- rhombohedral Sb (R-3m), neutral Sb interstitial, 32-atom cell, from the pure elements: TPSS (remark: doubtful: it includes the strain energy of another functional's geometry) formation energy 3.24 eV
- ordered Sc<sub>0.5</sub>In<sub>0.25</sub>Al<sub>0.25</sub>N (P2/m, no. 10), neutral antisite Sc on the In sublattice, 32-atom cell, from the pure elements: PET-OMat-S+D3(BJ) (machine-learned potential) formation energy -4.74 eV
- AgCuCl<sub>2</sub> (P3m1, no. 156): PBEsol calculated band gap 0.23 eV
- In2GaAlN4 (I-4), Zn substituting for Ga, 1 in 4: PBEsol (remark: doubtful: it includes the strain energy of another functional's geometry) substitution energy 2.54 eV
- cubic perovskite CsCdF3 (Pm-3m), In substituting for Cd, 1 in 8: PBE substitution energy 0.38 eV
- indium (In) (Im-3m, no. 229), (111) surface plane, 9.9 Å film: PBE+D3(BJ) (remark: doubtful: it includes the strain energy of another functional's geometry) surface energy 0.52 J/m2 [experimental value: In (I4/mmm): mean surface energy 0.674 J/m² (high temperature, near melting point)]
- galena (lead sulfide): PBE lattice constant a 6.007 Å [experimental value: a = 5.936 Å (diffraction)]
- ScV<sub>4</sub>N<sub>5</sub> (P4/mmm, no. 123): PBEsol density of states within about 0.2 eV of the Fermi level 0.650 states/eV per atom
- C49 titanium disilicide (Cmcm, no. 63): PBE (remark: doubtful: it includes the strain energy of another functional's geometry) formation energy -0.55 eV/atom [experimental value: TiSi2 (Fddd): formation enthalpy -170.9 kJ/mol (powder, high-temperature calorimetry)]
- NbWS<sub>4</sub> (Cm, no. 8), nanosheet, 2 layers: PBE+D3(BJ) mean distance to the nearest neighbour 2.419 Å, height between the outermost atoms 9.076 Å, mean spacing of the layers 5.918 Å
- MoPt2-type VNi<sub>2</sub>: r2SCAN density of states within about 0.2 eV of the Fermi level 0.809 states/eV per atom, mean Fermi velocity 3.657 10⁵ m/s
- PbMg<sub>2</sub>IBr<sub>5</sub> (Pm, no. 6): TPSS (remark: doubtful: it includes the strain energy of another functional's geometry) formation energy -1.31 eV/atom
- ordered CdSe<sub>0.5</sub>S<sub>0.5</sub> (Pmn2<sub>1</sub>, no. 31): Stillinger-Weber (force field) volume 26.2 Å³/atom
- Ga<sub>3</sub>P<sub>2</sub>As (P3m1, no. 156): PBEsol (remark: doubtful: it includes the strain energy of another functional's geometry) formation energy -0.35 eV/atom
- Ta2Co4AlAg (Cmmm): PBE volume 13.4 Å³/atom
- Ge<sub>9</sub>Sn<sub>2</sub>Si (Cm, no. 8): LDA density of states within about 0.4 eV of the Fermi level 0.056 states/eV per atom, energy of mixing from Ge3Si and Ge3Sn in the R3m structure -1.311 meV/atom
- zinc iodide (ZnI<sub>2</sub>) (P-3m1, no. 164): rev-vdW-DF2 lattice constant a 4.054 Å, lattice constant c 6.744 Å, density 5.523 g/cm³, mean distance to the nearest neighbour 2.855 Å, mean distance from Zn to its 6 nearest neighbours 2.855 Å [experimental value: a = 4.25, c = 6.54 Å (CdI2 type), density 4.7 g/cm³ (CdI2 type)]
- MoAlGe (P3<sub>2</sub>12, no. 153), substitutional Sb impurity at the Ge site, 1 in 9: PBE (remark: doubtful: it includes the strain energy of another functional's geometry) substitution energy 0.69 eV
- Be<sub>4</sub>La<sub>2</sub>YScO<sub>10</sub> (P1, no. 1): revTPSS (remark: doubtful) electron effective mass 2.14 m_e
- MgCo<sub>6</sub>Si<sub>2</sub>Ge<sub>4</sub> (P-6m2, no. 187): RPBE (remark: doubtful: it includes the strain energy of another functional's geometry) formation energy -0.25 eV/atom
- Ni2AuAlSb2(11-20) slab (R3m), 6.2 Å slab: LDA (remark: doubtful: it includes the strain energy of another functional's geometry) surface energy 1.28 J/m2
- In<sub>2</sub>Ga<sub>2</sub>Al<sub>2</sub>Sb<sub>5</sub>As (Pm, no. 6): PET-OMat-S+D3(BJ) (machine-learned potential) formation energy -0.07 eV/atom
- Ba<sub>2</sub>TiSnO<sub>6</sub> (Fm-3m, no. 225), substitutional Pb impurity at the Sn site, 1 in 4: r2SCAN substitution energy 2.91 eV
- ZrO2 (Pca21), (100) surface, 10.5 Å film: PBE (remark: doubtful: it includes the strain energy of another functional's geometry) surface energy 1.11 J/m2 [experimental value: ZrO2 (phase not stated): mean surface energy 0.6 J/m²]
- Fe<sub>2</sub>CoNi<sub>3</sub>B<sub>6</sub> (Amm2, no. 38), substitutional Pd impurity at the Ni site (site 2 of 2), 1 in 6: PBEsol lattice constant a 3.016 Å, lattice constant b 8.655 Å, lattice constant c 7.318 Å, mean distance from the doped site to its 7 nearest neighbours 2.203 Å, change in volume per atom 2.731 %
- ordered In<sub>0.5</sub>Ga<sub>0.5</sub>Sb (Cm, no. 8), (010) surface plane, 11.4 Å film: LDA (remark: doubtful: it includes the strain energy of another functional's geometry) surface energy 0.48 J/m2
- zincblende zinc sulfide, (110) surface plane, 13.3 Å film: LDA ionization potential 6.05 eV [experimental value: ionisation energy 7.5 eV ((110) face, photoemission)]
- Ag, (001) film, about 10 Å thick, with Fe for the outermost Ag: PBE work function 4.10 eV
- NbMoS<sub>4</sub> (Cm, no. 8), nanosheet, 1 layer: r2SCAN density of states within about 0.2 eV of the Fermi level 0.448 states/eV per atom
- bismuth monotelluride (BiTe) (P-3m1, no. 164), substitutional P impurity at the Te site (site 2 of 3), 1 in 18: r2SCAN+rVV10 (remark: doubtful: the moment doesn't fit the electron count, so bands are partly filled on this k-mesh) net spin moment of the cell 0.554 μB, largest spin moment on one atom 0.052 μB
- ordered Sn<sub>0.25</sub>Ge<sub>0.75</sub> (R3m, no. 160), (11-20) surface plane, 6.3 Å film, hydrogen-capped: r2SCAN distance between the film's outermost nuclei other than H 4.285 Å, shortest distance between two atoms other than H 2.442 Å
- Al<sub>3</sub>Sn (I4/mmm, no. 139), (100) surface plane, 10.6 Å film: revPBE+SOC (remark: doubtful: it includes the strain energy of another functional's geometry) surface energy 0.42 J/m2